DFT results

[r²SCAN] ordered Cd0.75Zn0.25S [P-43m]: softest optical mode frequency at q = 0 (negative if unstable) = 54.50 1/cm, average κ_L at room temperature = 11.06 W/mK, average lattice thermal conductivity of the isotopically pure crystal at room temperature = 11.70 W/mK
[r²SCAN+D3(BJ)] Li2MgI4 [Cmmm]: static dielectric constant = 10.5
[r²SCAN+D3(BJ)] YZnPS [R-3m]: softest optical mode frequency at q = 0 (negative if unstable) = 44.28 1/cm
[r²SCAN+rVV10] NiAs-type CoS [P63/mmc]: cell volume per atom = 12.2 Å³ per atom; vs experiment: volume 12.66 Å³/atom (diffraction)
[r²SCAN] CaNi2Si [Pmmn] (remark: without LO-TO splitting): highest optical phonon frequency at Γ = 415 1/cm
[r²SCAN] AgF [I4/mmm]: DOS within ~0.2 eV of E_F = 0.230 states/eV per atom, mean Fermi velocity ⟨v_F⟩ = 2.016 10⁵ m/s
[HSE06] Rb2AuH [R-3m], on the lattice of Cs2AuH: average nearest-neighbor distance = 3.403 Å, mean distance between the rubidium site and the 6 closest atoms = 3.475 Å
[PET-OMat-S (machine-learned potential)] CaTiNbIr2 [I-4m2]: G_Hill = 37.59 GPa, polycrystalline Young's modulus (Hill) = 103.1 GPa, elastic stiffness coefficient c11 = 174.9 GPa, elastic stiffness coefficient c12 = 112.7 GPa, elastic stiffness coefficient c13 = 111.7 GPa, elastic stiffness coefficient c33 = 180.8 GPa
[PBEsol] Al3As2Sb [Imm2], +1.5% biaxial strain in the (010) plane: cell volume per atom = 25.4 Å³ per atom
[optB88-vdW] GeS2 [P3121], -0.75% biaxial strain in the (0001) plane: cell volume per atom = 23.1 Å³ per atom; vs experiment: unstrained GeS2 (I-42d): volume 22.88 Å³/atom (diffraction)
[optPBE-vdW] WSeTe [C2/m]: DOS within ~0.2 eV of E_F = 0.265 states/eV per atom
[B1WC] R-Nb2O5 [C2/m], sheared by +1.8% between the [010] and [001] axes: theoretical band gap = 3.60 eV; vs experiment: unstrained Nb2O5 (phase not stated): band gap 3.48 eV